Within DFT (PBEsol), trigonal Cu2InGaO4 in No. 164 is found to have a theoretical lowest direct bandgap of 1.063 eV.
A sheet of HfSSe in P-3m1 (2 layers) was studied in DFT (PBE), where its theoretical lowest direct bandgap equals 1.565 eV.
Within DFT-LDA, cubic CsCl in No. 221 is found to have a theoretical lowest direct bandgap of 4.965 eV. In the lab, it shows a band gap of 8.3 eV.
An isolated sheet of rhombohedral GaS in No. 160 (1-layer) was studied in HSE06@PBE, where its theoretical lowest direct bandgap equals 3.695 eV. Experimentally, bulk GaS (P63/mmc) has a smallest direct gap of 2.83 eV (single crystal, 298 K, E0 reflection peak at zone centre, possibly excitonic, same for both polarizations).
Within DFT (PBEsol), a (110)-oriented surface of zinc-blende SiGe in No. 216 (13.8 Å slab, dangling bonds saturated with H) is found to have a theoretical lowest direct bandgap of 0.814 eV.
Within HSE06@PBE, a (11-20)-oriented surface of trigonal Mg2ZnS3 in No. 164 (film thickness 7.3 Å) is found to have a theoretical lowest direct bandgap of 2.663 eV.
Within r2SCAN meta-GGA, an isolated sheet of monoclinic AlB3P4 in No. 12 (1-layer) is found to have a theoretical lowest direct bandgap of 0.787 eV.
monoclinic Bi3SbTe6 in No. 8 was studied in r²SCAN+D3(BJ), where its theoretical lowest direct bandgap equals 0.593 eV.
Within rSCAN, a (110)-oriented surface of monoclinic Pb5Se3Te2 in No. 12 (film thickness 8.3 Å) is found to have a theoretical lowest direct bandgap of 1.166 eV.
Within DFT-LDA, a (010)-oriented surface of arsenopyrite (FeAsS) (film thickness 14.0 Å) (remark: doubtful: the gap is so narrow that the bands may be crossed or inverted) is found to have a theoretical lowest direct bandgap of 0.085 eV. As measured, bulk FeAsS (P21/c) has a band gap of 0.78 eV.
A sheet of Bi2Sb4Te9 in C2/m (2 layers) was studied in r²SCAN+D4, where its theoretical lowest direct bandgap equals 0.624 eV.
Within r2SCAN meta-GGA, the (10-10) surface of wurtzite CdSe in P63mc (15.2 Å film) is found to have a theoretical lowest direct bandgap of 1.385 eV. In the lab, bulk CdSe (P63mc) shows a band gap of 1.7 eV (300 K).
Within HSE06@PBE, orthorhombic LiMgN is found to have a theoretical lowest direct bandgap of 3.516 eV. As measured, LiMgN (alloy, Fm-3m) has a band gap of 3.3 eV.
Within HSE06@PBE, a (010)-oriented surface of monoclinic BaGa2As2 in No. 14 (film thickness 14.8 Å) is found to have a theoretical lowest direct bandgap of 1.478 eV.
Within PBE0@PBE, Tl2CdSnTe4 in I-42m is found to have a theoretical lowest direct bandgap of 1.664 eV.
A (10-10)-oriented surface of rhombohedral AgLiCl2 in No. 166 (film thickness 6.4 Å) was studied in r2SCAN meta-GGA, where its theoretical lowest direct bandgap equals 1.786 eV.